Computed values

MnCoNi6 (space group P4/mmm), -1.5% uniaxial strain along [001] by GGA-PBE -> average DOS within approximately ±0.2 eV of the Fermi level 1.167 states/eV per atom, spin polarization near the Fermi level -66.33 %, highest spin magnetic moment among all atomic sites 3.369 μ_B, strain energy E$_{s}$ 1.104 meV atom⁻¹, uniaxial stress σ (positive in tension) -2.286 GPa
Gd$_{2}$Rh$_{3}$Ga$_{9}$ (space group Cmcm) by PBE+U -> net spin moment 0.0 μB per atom
trigonal Se (space group P3221), -1.5% uniaxial strain along [11-20] by revPBE+D3 -> effective mass of electrons 0.12 m₀
Pb2FeNbO6 (space group P4/mmm), +1.6% uniaxial strain along [001] by PET-OMat-S (machine-learned potential) -> strain energy E$_{s}$ 1.841 meV atom⁻¹, uniaxial stress σ (positive in tension) 2.735 GPa
ordered WGe$_{0.5}$Si$_{1.5}$ (space group Amm2), +1% uniaxial strain along [100] by GGA-PBE -> maximum first-shell bond length around tungsten 2.718 Å, average transverse strain -0.139 %
NaAuSe (space group P4/nmm) by GGA-PBEsol -> V/N 23 Å3/atom
cubic NbN by PW91+SOC -> calculated band-gap energy 0.0 eV; vs experimental value: band gap = 0 eV (a metal, no gap)
ordered BaZr$_{0.5}$Ti$_{0.5}$O$_{3}$ (space group Pmm2), at 9 GPa by GGA-PBE -> a 4.069 Å, unit cell dimension b 8.048 Å, unit-cell parameter c 4.107 Å, mass density 6.293 g/cc, average nearest-neighbor distance ⟨d$_{NN}$⟩ 2.127 Å, minimum first-shell coordination distance d$_{min}$ of O 1.839 Å